| Crystal | Space group | Case | Theory | Remark | Result | measured |
|---|---|---|---|---|---|---|
| NiAg | P63/mmc | - | EAM (force field) | - | volume 14.5 Å³ per atom | - |
| Si3C2Ge | Cm | at p = 9 GPa | GFN1-xTB (tight binding) | - | density of states within about 0.4 eV of the Fermi level 0.194 states/eV per atom | - |
| ZrSiC2 | R3m | - | WC | without LO-TO splitting | highest zone-center phonon 759 cm⁻¹ | - |
| rutile hafnium(IV) oxide | - | - | DFT-LDA | - | theoretical smallest direct gap 3.665 eV | HfO2 (monoclinic, P21/c): smallest direct gap = 5.61 eV (powder, 300 K, diffuse reflectance) |
| Al3AsSe3 | R3m | - | r2SCAN meta-GGA | - | formation energy -0.03 eV per atom | - |
| Sn3SiO8 | Cmmm | at p = 20 GPa | DFT (PBE) | - | hole mass (harmonic mean over directions) 1.454 m_e | - |
| ZnSnO3 | C2/m | at 6 GPa | GLLB-SC | - | theoretical band gap 2.79 eV | ZnSnO3 (R-3) at ambient pressure: optical gap = 3.7 eV (at an unstated temperature, by optical absorption) |
| SnIn2CdSb4 | Cm | biaxial ε∥ = +1.5%, (001) plane | DFT (PBEsol) | - | lattice constant a 15.48 Å; lattice constant b 4.679 Å; lattice constant c 7.876 Å; density 5.618 g/cm³; mean distance to the nearest neighbour 2.815 Å; shortest distance from Cd to its first shell of neighbours 2.783 Å | - |
| corundum-type diindium trioxide | - | biaxially strained by +3.6% in the (0001) plane, cell otherwise fixed | HSE06@PBE | - | theoretical band gap 1.81 eV | unstrained In2O3 (rhombohedral (corundum-type), from the matched diffraction card and hexagonal indexing, R-3c): optical gap = 3.08 eV (powder, UV-visible absorption) |
| AlGa3Sb2As2 | Pmm2 | biaxial ε∥ = +2%, (100) plane | r2SCAN meta-GGA | - | theoretical band gap 0.25 eV | - |
| HfTiC2 | R3m | - | rev-vdW-DF2 | without LO-TO splitting | highest zone-center phonon 684 cm⁻¹ | - |
| ZrHfSrBaO6 | Pmmm | uniaxial [001] strain of +1%, laterally clamped | DFT (PBEsol) | doubtful | hole mass (harmonic mean over directions) 1.262 m_e | - |